Simulation summary

1. Mn2VGa (Fm-3m): DFT-r2SCAN total magnetic moment per atom 1.11 μB per atom [measured: saturation moment per atom 0.415 μB (L2_1)]
2. Al2GeO5 (Cmcm): r²SCANh total magnetic moment per atom 0.00 μB per atom
3. α-CdSO4: rev-vdW-DF2 total magnetic moment per atom 0.00 μB per atom
4. HfGeO4 (I4_1/a): DFT-HSE06 total magnetic moment per atom 0.00 μB per atom
5. Zr5SiSb3 (P6_3/mcm): DFT-r2SCAN total magnetic moment per atom 0.00 μB per atom
6. Nd2Co2SiC (Immm): DFT-r2SCAN (remark: 4f moments left out) total magnetic moment per atom 0.00 μB per atom
7. Nb2O2(Se2O5)(SeO3)2 (Pc): DFT-r2SCAN total magnetic moment per atom 0.00 μB per atom
8. KYCu2P2 (P-3m1): r²SCAN+rVV10 total magnetic moment per atom 0.00 μB per atom
9. Ti3PbC (Pm-3m): DFT (LDA) total magnetic moment per atom 0.00 μB per atom
10. SrIn2O4 (P6_3): r²SCANh total magnetic moment per atom 0.00 μB per atom
11. Lu5Se4 (R-3m): DFT-r2SCAN total magnetic moment per atom 0.04 μB per atom
12. Fe2Si3 (P-3m1): DFT-r2SCAN total magnetic moment per atom 0.00 μB per atom
13. KLuO2 (R-3m): DFT-HSE06 total magnetic moment per atom 0.00 μB per atom
14. orthorhombic ZnGeN2 (Pna2_1): DFT-r2SCAN total magnetic moment per atom 0.00 μB per atom
15. Pb2Bi2O2S3 (C2/m): r²SCAN+rVV10 total magnetic moment per atom 0.00 μB per atom
16. NiGaSn (F-43m): r²SCAN+rVV10 total magnetic moment per atom 0.00 μB per atom
17. Y3Ni3Sb4 (I-43d): DFT-PBEsol total magnetic moment per atom 0.00 μB per atom
18. PbIn2Te2Se2 (Cccm): r²SCAN+rVV10 total magnetic moment per atom 0.00 μB per atom
19. MnGaO3F (Imma): r²SCAN+U+rVV10 total magnetic moment per atom 0.00 μB per atom
20. Sc3Ge7 (Cmmm): DFT-r2SCAN total magnetic moment per atom 0.00 μB per atom
21. MnTi2S6 (P-3m1): DFT-r2SCAN (remark: the magnetic order is undecided) total magnetic moment per atom 0.33 μB per atom
22. LaNiCuSn2 (P4/nmm): DFT-r2SCAN total magnetic moment per atom 0.00 μB per atom
23. Re2AlSi3 (P4mm): DFT-r2SCAN total magnetic moment per atom 0.00 μB per atom
24. KZn4P3 (R-3m): r²SCAN+rVV10 total magnetic moment per atom 0.00 μB per atom
25. Cu4AuAl (C2/m): DFT-r2SCAN total magnetic moment per atom 0.00 μB per atom
26. SrAuGa (P2_13): DFT-r2SCAN total magnetic moment per atom 0.00 μB per atom
27. delafossite CuFeO2 (R-3m): DFT-HSE06 total magnetic moment per atom 1.25 μB per atom [measured: saturation moment per atom 1.25 μB (delafossite, rhombohedral, powder, in a saturating field, 8 K, pulsed-field magnetization)]
28. Ti3MoN4 (Pm-3m): DFT-HSE06 total magnetic moment per atom 0.14 μB per atom
29. SrRh2As2 (I4/mmm): DFT-r2SCAN total magnetic moment per atom 0.00 μB per atom
30. Ba2Cu6P5 (I4/mmm): r²SCAN+rVV10 total magnetic moment per atom 0.00 μB per atom
31. MnMoTeO6 (P2_12_12): r²SCAN+U+rVV10 total magnetic moment per atom 0.00 μB per atom
32. CdIn2GeAs4 (I-4): r²SCAN+rVV10 total magnetic moment per atom 0.00 μB per atom